First-principles data

* Cu2BeSnSe4 [I-4, No. 82]: HISS calculated E_g (HISS) 1.61 eV, offset of the lowest direct gap above the band gap calculated with HISS 0.00 eV
* SrCa(O2)2 [C2]: HISS calculated E_g (HISS) 6.19 eV, offset of the lowest direct gap above the band gap calculated with HISS 0.54 eV
* SrCa3O4 [Cmmm, No. 65]: HISS calculated E_g (HISS) 5.90 eV, offset of the lowest direct gap above the band gap calculated with HISS 0.03 eV
* Cu2SnSe2S [Cc, No. 9]: HISS calculated E_g (HISS) 0.61 eV, offset of the lowest direct gap above the band gap calculated with HISS 0.00 eV
* AgCuZnSnSe4 [I-4]: HISS calculated E_g (HISS) 1.15 eV, offset of the lowest direct gap above the band gap calculated with HISS 0.00 eV [experimental value: AgCuZnSnSe4 (alloy, I-4): band gap 1.12 eV (film)]